Simulation summary

According to HSE, HfSn3S5Se3 (R3m) has a V/N of 24.9 Å³ per atom. According to HSE, KMg2GaO4 (I-42m) has a computed lowest direct bandgap of 4.496 eV and a hole effective mass m_h* harmonically averaged over directions of 4.174 mₑ. According to r²SCAN, B2Al3N3P2 (R3m) has a theoretical density of 3.010 g/cm³, a mean distance to the closest neighbouring atom of 1.834 Å, a length of lattice vector a of 3.138 Å, a unit-cell parameter c of 40.08 Å and an average B-site bond length (first coordination sphere) of 1.803 Å. According to r²SCAN, BeCdGe2As4 (I-4) (remark: without LO-TO splitting) has a highest Γ-point phonon frequency of 470 cm^-1. According to rigid-ion Morse (force field), Ca3ZnO4 (Cmmm) (-2.4% uniaxial strain along [001], other dimensions held) has an E_strained − E_unstrained of 4.570 meV atom⁻¹ and a longitudinal stress in uniaxial tension (+) or compression (−) of -5.004 GPa. At the GGA-PBEsol level, In2Al3GaAs4Sb2 (Cm) shows a Voigt–Reuss–Hill shear modulus of 30.02 GPa, a Hill Young's modulus E_H of 76.75 GPa, a highest Gamma-point phonon wavenumber of the calculated cell of 345.4 cm^-1, a ΔE_mix vs. Cm InGa2As2Sb and Cm InAl2As2Sb of 1.672 meV atom⁻¹, a polycrystalline Poisson's ratio ν (Hill average) of 0.278 and a calculated Vickers hardness (empirical relation) of 4.534 GPa. At the PET-OMat-S (machine-learned potential) level, Ta2Se3 (P2_1/m) (ε_biax = -3% in the (010) plane) (remark: without LO-TO splitting) shows a highest Γ-point phonon frequency of 279 cm^-1. According to PET-OMat-S (machine-learned potential), Ge4SSe2Te (Cmmm) has a Voigt–Reuss–Hill shear modulus of 33.34 GPa, a Hill Young's modulus E_H of 82.91 GPa, a polycrystalline Poisson's ratio ν (Hill average) of 0.243, an aggregate compressional wave velocity V_P of 4.243 km s⁻¹, a v_t (polycrystal) of 2.472 km s⁻¹ and a Debye characteristic temperature from elastic data of 286.5 K. According to r²SCAN, TaSnSe2 (P-6m2) (remark: without LO-TO splitting) has a highest Γ-point phonon frequency of 278 cm^-1. According to r²SCAN0, Ag3ScIn2Te6 (C2) has a computed E_g of 2.19 eV. According to PET-MAD-S 1.6 (machine-learned potential), RaAgSF (P4/nmm) has a V/N of 23.1 Å³ per atom. According to HSE, IrSnTe (P2_1/c) has a m_e* of 0.88 mₑ. At the GGA-PBEsol level, Hf3Ir2Cu (P4/mmm) shows a min. optical phonon freq. at Γ (imag. as negative) of 68.02 cm^-1. At the HSE12s level, NaBiSe2 (R-3m) (with the lattice vectors of NaErSe2) shows a computed E_g of 1.73 eV. As measured, Zn2P2O7 (C2/c) has a volume of 10.96 Å³/atom (diffraction). At the GGA-PBEsol level, beta-Zn2P2O7 (C2/m) shows a V/N of 10.8 Å³ per atom. According to PET-OMat-S (machine-learned potential), Ti3Ag (Pm-3n) (-3% biaxial strain in the (001) plane, other dimensions held) has a min. optical phonon freq. at Γ (imag. as negative) of 119.3 cm^-1.